{"formula": "fluorite-type PrH2", "xc": "SCAN", "average volume per atom [Å^3/atom]": 14.2, "lab value": "volume 13.80 Å³/atom (diffraction)"}
{"formula": "tetragonal PbTiO3", "sg": "P4mm", "xc": "AM05", "average volume per atom [Å^3/atom]": 13.3, "lab value": "volume 12.67 Å³/atom (158 K, diffraction)"}
{"formula": "Bi2MoO6", "sg": "P21/c", "xc": "RPBE", "remark": "it relaxed far from the starting structure", "average volume per atom [Å^3/atom]": 20.0, "lab value": "Bi2MoO6 (Pca21): volume 13.59 Å³/atom (diffraction)"}
{"formula": "marcasite-type OsP2", "sg": "Pnnm", "xc": "rev-vdW-DF2", "average volume per atom [Å^3/atom]": 14.9, "lab value": "volume 14.64 Å³/atom (diffraction)"}
{"formula": "Ta4AlC3", "sg": "P6_3/mmc", "xc": "r2SCAN0", "average volume per atom [Å^3/atom]": 12.6, "lab value": "volume 12.64 Å³/atom (293 K, diffraction)"}
{"formula": "orthorhombic Ag2SO4", "xc": "MS2", "average volume per atom [Å^3/atom]": 13.7, "lab value": "volume 13.40 Å³/atom (diffraction)"}
{"formula": "ErAu", "sg": "Pm-3m", "xc": "PBEsol", "average volume per atom [Å^3/atom]": 21.6, "lab value": "volume 21.94 Å³/atom (diffraction)"}
{"formula": "K3SmAs2S8", "sg": "C2/c", "xc": "HSE06", "average volume per atom [Å^3/atom]": 29.1, "lab value": "volume 27.49 Å³/atom (220 K, diffraction)"}
{"formula": "D022 VAl3", "xc": "rVV10", "average volume per atom [Å^3/atom]": 14.7}
{"formula": "EuIr2Si2", "sg": "I4/mmm", "xc": "r2SCAN0", "average volume per atom [Å^3/atom]": 17.2, "lab value": "volume 16.78 Å³/atom (diffraction)"}
{"formula": "Sr2ZnSn2OS6", "sg": "P-42_1m", "xc": "revPBE+D3", "average volume per atom [Å^3/atom]": 24.3}
{"formula": "scheelite-type SrMoO4", "sg": "I41/a", "xc": "r2SCAN+D3", "average volume per atom [Å^3/atom]": 14.4, "lab value": "volume 14.55 Å³/atom (diffraction)"}
{"formula": "Tl3CuNb2Se12", "sg": "P21/c", "xc": "revPBE", "remark": "it relaxed far from the starting structure", "average volume per atom [Å^3/atom]": 40.7, "lab value": "volume 26.09 Å³/atom (175 K, diffraction)"}
{"formula": "Rh2TiSn", "sg": "I4/mmm", "xc": "HSEsol", "average volume per atom [Å^3/atom]": 15.0}
{"formula": "Fe2GeO4", "sg": "Fd-3m", "xc": "PBE+D3", "remark": "D3 may have made this false", "average volume per atom [Å^3/atom]": 10.6, "lab value": "volume 10.63 Å³/atom (diffraction)"}
{"formula": "CaNb2O6", "sg": "Pbcn", "xc": "BEEF-vdW", "average volume per atom [Å^3/atom]": 13.2, "lab value": "volume 12.41 Å³/atom (diffraction)"}